Within LDA, a neutral missing gallium atom (site 1 of 4) in intermetallic Ga7Al3 (P-1) (Ga-rich environment, 30 atoms per supercell) (remark: doubtful: it includes the strain energy of another functional's geometry) is found to have a formation energy of 0.1 eV.
Within SevenNet-0 (machine-learned potential), the (010) facet of AgZnGaS3 (silver zinc gallium sulfide) (Cm) (t_film = 5.7 Å) is found to have a surface energy of 0.3 J/m2.
The (010) facet of CaAgSb (calcium silver antimonide) (Pnma) (t_film = 6.8 Å) was studied in PBEsol, where its mean distance to the nearest neighbour equals 2.891 Å, its distance between the film's outermost nuclei equals 5.129 Å and its shortest distance between two atoms equals 2.766 Å.
Within WC, Mg2HgZnS4 (magnesium mercury zinc sulfide) (I-42m) is found to have an elastic constant C33 of 73.59 GPa, an elastic constant C44 of 27.16 GPa, a highest zone-centre vibration of the computed cell of 358.1 cm⁻¹, a Poisson's ratio (Hill average) of 0.362, a longitudinal speed of sound in a polycrystal of 4.705 km/s and a transverse speed of sound in a polycrystal of 2.185 km/s.
The (110) facet of intermetallic ScZr4Cu (P4/mmm) (t_film = 8.9 Å) was studied in vdW-DF3-opt1, where its work function equals 3.8 eV.
Within HSE06, N substituting for O (site 1 of 2) in KSrNb2O6 (Cmmm) (1 in 18) is found to have a substitution energy of 3.0 eV.
Within r2SCAN, intermetallic Sc4Au3Sn (R-3m) is found to have a formation energy of -0.8 eV/atom.
Within HSE06, a neutral missing indium atom (site 2 of 4) in Ga3In4P6As (Imm2) (28-atom simulation cell) is found to have a calculated gap between filled and empty levels of 0.000 eV.
GaAl3PAs2Sb (P1) was studied in optB88-vdW, where its electron effective mass equals 0.12 m_e.
Within r2SCAN, intermetallic Au2Cu (P-62m) is found to have a lattice constant a of 7.488 Å, a lattice constant c of 2.897 Å, a density of 16.20 g/cm³, a mean distance to the nearest neighbour of 2.687 Å and a shortest distance between two atoms of 2.640 Å.
Within r2SCAN, neutral antisite iridium on the calcium sublattice in intermetallic CaIrSn3 (I4mm) (25-atom supercell, referenced to the pure elements) is found to have a formation energy of 3.2 eV.
A neutral missing gold atom (next to 3 Ca, 1 Ga and 5 Mg) in intermetallic Ca2Mg3Au2Ga (Cm) (48-atom supercell, referenced to the pure elements) was studied in r2SCAN, where its formation energy equals 2.3 eV.
Within r2SCAN+D3(BJ), trigonal Se (P3121) is found to have a lattice constant a of 4.343 Å and a lattice constant c of 5.007 Å. In experiments on Se (P3121), a = 4.366, c = 4.959 Å (hexagonal, 298 K).
Within HSE06, manganese at the indium position (site 2 of 2) in VInO4-I (1/4 substitution) (remark: doubtful) is found to have a calculated widest gap near the Fermi level of 2.515 eV.
Al5P2Sb3 (Imm2) was studied in PBEsol, where its hole mass (harmonic mean over directions) equals 0.316 m_e.
Bi substituting for W (site 5 of 6) in Ta3W12Mo (C2/m) (1 in 36) was studied in SOGGA (remark: doubtful: it includes the strain energy of another functional's geometry), where its substitution energy equals 3.2 eV.
Within LDA, the (11-20) facet of Bi2Sb2Te3 (R-3m) (t_film = 8.7 Å) is found to have a calculated smallest direct gap of 0.363 eV.
Within SOGGA, the (010) surface of Fe5PtPdNi3 (Amm2) (5.4 Å film) is found to have a density of states within about 0.2 eV of the Fermi level of 0.966 states/eV per atom and a largest spin moment on one atom of 3.064 μB.
Within SevenNet-l3i5 (machine-learned potential), hafnium at the copper position in L12 CuAu3 (1/8 substitution) is found to have a substitution energy of -1.7 eV.
Within HSE06, EuAl2Ge2 (europium aluminum germanide) (P-3m1) is found to have a magnetic moment of 1.4 μB/atom. Measurements on it find a saturation moment per atom of 1.4 μB (trigonal CaAl2Si2-type, single crystal, 2 K, isothermal magnetization).
Within r2SCAN, germanium at the antimony position (site 1 of 2) in Sr8Sb5Te (I-4) (1/10 substitution) is found to have a density of states within about 0.4 eV of the Fermi level of 0.489 states/eV per atom.
Silver at the gold position (7-fold site) in Au4Sn2Sb (gold tin antimonide) (P2_1/m) (1/16 substitution) was studied in r2SCAN+SOC (remark: doubtful: it includes the strain energy of another functional's geometry), where its substitution energy equals 0.4 eV.
Within HSE06, the (010) surface of Y3Pt2Si3 (Cmcm) (10.3 Å film) is found to have a density of states within about 0.2 eV of the Fermi level of 0.290 states/eV per atom.
The (110) facet of intermetallic RhNi3Al4 (P4/mmm) (t_film = 6.1 Å) was studied in r2SCAN+rVV10 (remark: doubtful: the k-mesh, or the interpolation on it, may be too coarse), where its work function equals 4.9 eV.
Within r2SCAN, nickel at the aluminum position in Cu2Sb-type AlMnGe (1/8 substitution) is found to have a density of states within about 0.4 eV of the Fermi level of 0.400 states/eV per atom, a spin polarisation near the Fermi level of 5.29 %, a net spin moment of the cell of 19.39 μB and a largest spin moment on one atom of 2.614 μB.
A neutral missing arsenic atom in Ga2In2AsSb3 (Amm2) (32-atom supercell, referenced to the pure elements) was studied in PET-OMat-S (machine-learned potential), where its formation energy equals 2.0 eV.
Within r2SCAN+D3(BJ)-ATM, a neutral missing selenium atom in As3Se2 (R-3m) (As-rich environment, 35 atoms per supercell) is found to have a formation energy of -0.2 eV.
Ga8TeSe4S3 (P3m1) was studied in HSE06+D3(BJ), where its calculated widest gap near the Fermi level equals 1.101 eV and its calculated gap between filled and empty levels equals 1.101 eV.
The (110) surface of Ag3Al7 (C2/m) (11.5 Å film) was studied in PBEsol, where its density of states within about 0.2 eV of the Fermi level equals 0.383 states/eV per atom.
Sulfur at the antimony position in SrMn2Sb2 (strontium manganese antimonide) (P-3m1) (1/12 substitution) was studied in LDA (remark: doubtful: it includes the strain energy of another functional's geometry), where its substitution energy equals -1.5 eV.
CaSr3Ge2O8 (Amm2) was studied in r2SCAN, where its energy of mixing from Ca2GeO4 and Sr2GeO4 in the I4/mmm structure equals 8.716 meV/atom.
Cs4CuAgAs2 (cesium copper silver arsenide) (C2/m) was studied in PET-MAD-S 1.6 (machine-learned potential), where its bulk modulus equals 17 GPa.